Q: What does r2SCAN+SOC give for NdMnGe (P4/nmm, tetragonal) (remark: not the ground state)?
A: The net magnetic moment is 2.44 μB per atom.

Task: estimate the rSCAN result for gamma-MoC (P-6m2).
Answer: volume 10.3 Å³ per atom

Q: What does r²SCAN give for Hg4SrBiAs (R-3m) (2 + 2 superlattice)?
A: The volume is 28.0 Å³ per atom.

Task: estimate the GGA-PBEsol result for HfWSi (Pnma, orthorhombic).
Answer: density of states within about 0.4 eV of the Fermi level 0.404 states/eV per atom

Q: What does HSEsol give for α-tantalum hemicarbide (P-3m1, trigonal)?
A: The volume is 13.5 Å³ per atom.
Experimentally, it has a volume of 13.77 Å³/atom (293 K, diffraction).

Q: What does rev-vdW-DF2 give for Sn2Ge2SSe3 (Pm) (4 + 4 superlattice)?
A: The calculated band gap is 0.43 eV.

Q: What does MS-B86bl give for PtZnO2 (R-3m, rhombohedral)?
A: The density of states within about 0.4 eV of the Fermi level is 0.622 states/eV per atom.

Task: estimate the r²SCAN result for Pt2Co (I4/mmm).
Answer: volume 14.0 Å³ per atom

Task: estimate the r2SCAN+D3(BJ) result for a 2D slab of boron monoselenide (two layers, turned 180°, Se over B).
Answer: electron affinity 3.06 eV

Task: estimate the GGA-PBEsol result for Sr2Ni4GaGe (P21/m, monoclinic) (2 + 2 superlattice).
Answer: volume 18.8 Å³ per atom

Q: What does r2SCAN+rVV10 give for wurtzite-derived Mg2PN3 (remark: doubtful: it includes the strain energy of another functional's geometry)?
A: The formation energy is -1.24 eV per atom.

Q: What does r²SCAN give for LaYCd6 (P4/nmm) (2 + 2 superlattice)?
A: The calculated band gap is 0.00 eV.